Q: What does rev-vdW-DF2 give for TiSn2S2Te2Se2 in C2/m?
A: The atomic volume is 26.0 Å³ per atom.

Task: estimate the N12 result for wurtzite zinc telluride (-1.6% (10-10) biaxial strain).
Answer: theoretical lowest direct bandgap 1.391 eV
In experiments on ZnTe (P63mc), the band gap is 2.3 eV (nanostructure, micro-photoluminescence of single nanowires at room temperature).

Task: estimate the MACE-MPA-0 (machine-learned potential) result for lithium palladium antimonide (LiPd<sub>2</sub>Sb) in #225 (with the lattice vectors of YPd<sub>2</sub>Sb).
Answer: Hill shear modulus 9.41 GPa, Hill Young's modulus E<sub>H</sub> 25.70 GPa, stiffness matrix element C11 43.16 GPa, stiffness matrix element C12 26.45 GPa, stiffness matrix element C44 10.18 GPa and ν (Hill average) 0.366

Task: estimate the PBEsol+DMFT result for the V-Au compound VAu<sub>7</sub> in #139 (with the lattice vectors of VPd<sub>7</sub>).
Answer: largest paramagnetic-state d-shell local moment at long times 2.617 μ_B and highest instantaneous on-site magnetic moment of the d electrons 2.989 μ_B

Q: What does SevenNet-0 (machine-learned potential) give for Sr<sub>2</sub>ZnPAs in #36?
A: The lowest q = 0 optical phonon frequency ν<sub>opt</sub> (minus sign if imaginary) is 65.23 cm^-1.

Task: estimate the r2SCAN+D3(BJ) result for C<sub>14</sub>N<sub>2</sub>H<sub>6</sub>SeS in #1 (remark: without LO-TO splitting).
Answer: highest-frequency Γ mode without LO–TO splitting 3212 cm^-1

Q: What does DFT (r2SCAN) give for moganite (silicon dioxide)?
A: The theoretical band gap is 6.58 eV.
When SiO2 (amorphous, fused silica) is measured, the band gap is 9.0 eV (298 K).

Q: What does GLLB-SC give for zinc-blende BeSe in F-43m (-3% biaxial strain in the (111) plane, other dimensions held)?
A: The hole effective mass (harmonic mean over directions) is 0.375 m₀.